crystal; space group; case; experiment; method; cell volume per atom [Å³ per atom]
Pb2HfTiO6; P4mm; +0.75% biaxial strain in the (100) plane; -; DFT (r2SCAN); 13.7
cubic boron nitride; -; -; volume = 5.91 Å³/atom (diffraction); AM05; 5.9
ZnCu2; I4/mmm; -; -; PET-OMat-S (machine-learned potential); 12.6
InGaPSb; #25; -; -; DFT (PBEsol); 26.8
ordered ZnS0.6Se0.4; #160; at 3 GPa; -; PET-OMAD-S (machine-learned potential); 19.7
Na5PF2; #123; at 9 GPa; -; r²SCAN+D3(BJ); 15.2
monoclinic SrBiO3; -; (001) biaxial strain, ε = +4.5%; unstrained SrBiO3 (P21/c): volume = 15.38 Å³/atom (diffraction); PET-OMAD-S (machine-learned potential); 16.3
PbMgSeTe; #160; -; -; PET-OMat-S (machine-learned potential); 28.1
CdSiNSb; P3m1; at 1.5 GPa; -; DFT (PBE); 21.3
L11 PtCu; #166; -; -; DFT (LDA); 13.1
L12 FePd3; -; -; -; r²SCAN+rVV10; 14.3
GaAlO3; R-3c; -; -; DFT (PBE); 9.5
Zn2SnGeO6; #146; (10-10) biaxial strain, ε = +1.5%; -; SevenNet-0 (machine-learned potential); 11.0
CoNiSi4; P4/mmm; +0.75% uniaxial strain along [001]; -; DFT (PBE); 13.0
La2Co2O3Se2; #139; non-spin-polarized; La2Co2O3Se2 (I4/mmm): volume = 16.73 Å³/atom (10 K, diffraction); DFT (PBE); 15.9
AlPNAs; #187; -; -; vdW-DF-cx; 16.8